DFT results

| Crystal | Symmetry | Case | expt. | Functional | Remark | Result |
|---|---|---|---|---|---|---|
| Sr2HfTiO6 | P4/m | +1.5% biaxial strain in the (001) plane | - | PBE | - | perpendicular strain ε⊥ along the (001) normal -0.872 % |
| α-trisilicon tetranitride | P31c, trigonal | - | formation enthalpy -828.7 kJ/mol (powder, 298.15 K, fluorine combustion calorimetry) | PBE | - | formation enthalpy -1.1 eV per atom |
| W2SSe3 | P-3m1 | P-3m1 order with 5% unlike pairs | - | rev-vdW-DF2 | - | formation enthalpy -0.6 eV per atom |
| orthorhombic Ru-Cu-Al compound RuCu2Al3 | Fmm2, orthorhombic | - | - | PBEsol | - | density of states within about 0.2 eV of the Fermi energy 0.440 states/eV per atom |
| α-quartz SiO2 | P3121 | -1.2% biaxial strain in the (0001) plane | unstrained SiO2 (P3221): volume 12.57 Å³/atom (diffraction) | non-SCC DFTB (tight binding) | - | V/N 12 Å3/atom |
| cubic barium tin titanium oxide Ba2SnTiO6 | Fm-3m, cubic | - | - | PBE | - | formation enthalpy -2.6 eV per atom |
| cubic Pt-Li compound Pt7Li | Fm-3m, cubic | - | - | PET-OMat-S (machine-learned potential) | - | Hill-averaged shear modulus GH 69.93 GPa; Young's modulus (Voigt–Reuss–Hill average) 188.6 GPa; elastic tensor component C11 273.1 GPa; elastic tensor component C12 175.4 GPa; elastic tensor component C44 88.98 GPa; Hill-averaged Poisson ratio 0.349 |
| monoclinic ordered CdSe0.4Te0.6 | C2/m, monoclinic | - | - | LDA | doubtful | density of states within about 0.2 eV of the Fermi energy 0.366 states/eV per atom |
| hexagonal potassium yttrium molybdenum oxide KYMo2O6 | P-6m2, hexagonal | - | - | PBE | - | formation enthalpy -1.9 eV per atom |
| wurtzite cadmium(II) telluride | P63mc, hexagonal | (0001)-plane biaxial strain: -0.8% | unstrained CdTe (F-43m): volume 34.01 Å³/atom (diffraction) | Stillinger-Weber (force field) | - | V/N 34 Å3/atom |
| Lu3ScN | Pm-3m | at 1.5 GPa | - | PBEsol | - | unit cell dimension a 4.675 Å; density 9.489 g/cm3; average nearest-neighbour interatomic distance 2.531 Å; avg. NN distance at the Lu site (2 neighbors) 2.337 Å |
| monoclinic ordered Ta0.25Nb0.75N | Pm, monoclinic | uniaxially strained by -1% along [010] | - | PBE | doubtful: the cell may not be fully relaxed | shortest Ta–neighbor distance in the first coordination shell 2.096 Å; maximum first-shell bond length around tantalum 2.124 Å |
| tetragonal zirconium oxide | - | - | Young's modulus 210 GPa (tetragonal, ceramic, Y2O3-stabilised (Y-TZP)); ZrO2 (baddeleyite, P21/c): shear modulus 97 GPa | r2SCAN | - | Hill-averaged shear modulus GH 74.68 GPa; Young's modulus (Voigt–Reuss–Hill average) 198.5 GPa; elastic tensor component C11 380.1 GPa; elastic tensor component C12 228.9 GPa; elastic tensor component C13 67.12 GPa |
| ReSSe | - | sheet | - | PBE | - | average nearest-neighbour interatomic distance 2.450 Å; distance between the outermost atomic planes 3.421 Å; unit cell dimension a 3.129 Å; avg. NN distance at the Re site (6 neighbors) 2.491 Å |
| GeSe | - | sheet | - | PBE | - | E_vac − E_VBM 4.5 eV |
| chalcopyrite copper gallium selenide | - | - | volume 21.76 Å³/atom (293 K, diffraction) | PET-OMat-S+D3(BJ) (machine-learned potential) | - | V/N 22 Å3/atom |